{"formula": "cubic spinel cadmium indate", "xc": "DFT-r2SCAN", "volume [Å^3/atom]": 13.9, "experiment": "volume 13.75 Å³/atom (diffraction)"}
{"formula": "Sn7Ge16WO48", "sg": "C2", "xc": "DFT-r2SCAN", "volume [Å^3/atom]": 13.3}
{"formula": "Cu3AsS4", "sg": "P-43m, no. 215", "xc": "DFT-r2SCAN", "volume [Å^3/atom]": 22.7, "experiment": "Cu3AsS4 (Pmn21): volume 18.27 Å³/atom (diffraction)"}
{"formula": "defect chalcopyrite cadmium thiogallate", "sg": "I-4, no. 82", "xc": "r²SCAN+rVV10", "volume [Å^3/atom]": 22.4, "experiment": "volume 22.37 Å³/atom (diffraction)"}